Task: estimate the r2SCAN result for Ti10Ga6N [P-31m].
Answer: V/N 15 Å³ per atom

Q: What does r2SCAN give for ScMnRuH₆ [F4̄3m, cubic]?
A: The V/N is 8 Å³ per atom.

Q: What does r2SCAN give for AuZn2Ga [P21/m]?
A: The V/N is 17 Å³ per atom.

Task: estimate the r2SCAN result for Au₆InAl [C2/m, monoclinic].
Answer: V/N 18 Å³ per atom

Q: What does r²SCAN+rVV10 give for C₉H₁₉O₄PSi [P2₁, monoclinic]?
A: The V/N is 9 Å³ per atom.

Task: estimate the r2SCAN result for CuAu2Zn6 [C2/m].
Answer: V/N 14 Å³ per atom

Q: What does r2SCAN give for NaTlF₄ [P4/mmm, tetragonal]?
A: The V/N is 13 Å³ per atom.

Task: estimate the r2SCAN result for Eu2Si5N8 [Pmn21].
Answer: V/N 12 Å³ per atom
Measurements on it find a volume of 12.11 Å³/atom (293 K, diffraction).